Computed values

When CuMo2N3 in P-6m2 is calculated with r²SCAN+rVV10, the magnetic moment is 0.00 μB/atom.
When Pb2CdTeO6 in P21/c is calculated with HSE06, the computed band gap is 3.21 eV.
When AgCdInS3 in P1 is calculated with DD-RSH-CAM with spin-orbit coupling, the computed excess of the least direct gap over the band gap by DD-RSH-CAM is 0.00 eV.
When the Ca3Al2Si6 (01-11) surface in P-3m1 is calculated with r2SCAN, the surface energy is 0.78 J/m2.
We ran r²SCAN+rVV10 on LaAgTe2 in P-421m and found that its formation energy is -1.15 eV/atom.
When RbBiO2 in C2/c is calculated with r2SCAN, the volume is 21.4 Å³/atom.
We ran r2SCAN on YCo3 in C2/m and found that its volume is 14.7 Å³/atom. Experiment gives YCo3 (R-3m) a volume of 14.79 Å³/atom (diffraction).
We ran r²SCAN+rVV10 on Rb3TaS4 in I-43m and found that its computed band gap is 2.93 eV.
When ordered Ba0.5Ca0.5 in Pm-3m is calculated with r²SCAN+rVV10, the magnetic moment is 0.00 μB/atom.
We ran PBE on CsAl7 in R-3m and found that its computed band gap is 0.00 eV.
We ran PBE on the VMo (101) surface in P4/nmm and found that its surface energy is 2.89 J/m2.
When LaAuSn in P63mc is calculated with r2SCAN, the formation energy is -0.96 eV/atom.
We ran G0W0@r²SCAN on PdS6Br2 in P21/c and found that its computed band gap by G0W0 is 3.08 eV.
We ran r²SCAN+rVV10 on NaInSnO4 in Pnma and found that its density is 6.19 g/cm³, its energy above competing phases is 32 meV/atom and its cohesive energy is 4.59 eV/atom.
We ran PBE on BaLaAu2Ge2 in P-3m1 and found that its computed band gap is 0.00 eV.
When spinel magnesium scandium selenide is calculated with r2SCAN, the density is 4.09 g/cm³, the energy above competing phases is -6 meV/atom and the cohesive energy is 4.67 eV/atom.
When AlRh2V3O12 in C2/m is calculated with r2SCAN, the formation energy is -2.19 eV/atom.
We ran r²SCAN+rVV10 on ScTe5 in Cmcm and found that its magnetic moment is 0.00 μB/atom.
When AcCuSe2 in Pnma is calculated with r2SCAN, the density is 7.31 g/cm³, the energy above competing phases is 4 meV/atom and the cohesive energy is 4.68 eV/atom.
When the CsHf3ZrN5 (0001) surface in P63mc is calculated with r²SCAN+rVV10, the surface energy is 0.22 J/m2.
We ran r2SCAN on Nb5Cu4Si4 in I4/m and found that its density is 7.42 g/cm³, its energy above competing phases is -13 meV/atom, its cohesive energy is 5.65 eV/atom and its states at Fermi level is 0.28 per eV per atom.
When CsThAu4 in P6/mmm is calculated with r²SCAN+rVV10, the volume is 28.2 Å³/atom.
When PrPtGeSi2 in Imm2 is calculated with r2SCAN, the formation energy is -0.78 eV/atom.
When Ba2Ca(O2)3 in Immm is calculated with r²SCAN+rVV10, the formation energy is -2.12 eV/atom.
We ran HSE06, with the vacuum from r²SCAN on the chalcopyrite copper aluminum disulfide (101) surface and found that its ionisation energy by HSE06 at the most stable face is 6.32 eV and its electron affinity by HSE06 is 3.17 eV.
When Li4CuCl5 in I4/m is calculated with HSE06, the computed band gap is 4.26 eV.
When Zr2PbC in P63/mmc is calculated with r²SCAN+rVV10, the magnetic moment is 0.00 μB/atom.
When KCu2MnO6 in R-3 is calculated with r²SCAN+U, the density is 3.82 g/cm³ and the states at Fermi level is 0.485 per eV per atom.
We ran HSE06 on TlZnCl3 in P212121 and found that its computed least direct gap is 5.36 eV.
We ran r2SCAN on Mo2As3 in C2/m and found that its magnetic moment is 0.00 μB/atom.
We ran r2SCAN on α-quartz SiO2 in P3221 and found that its density is 2.63 g/cm³ and its cohesive energy is 6.47 eV/atom. When it is measured, the density is 2.65 g/cm³ (α-quartz (low quartz)) and the cohesive energy is 6.41 eV per atom (α-quartz).
We ran r2SCAN on Ti3Rh9Pt6H2 in C2 and found that its volume is 13.3 Å³/atom.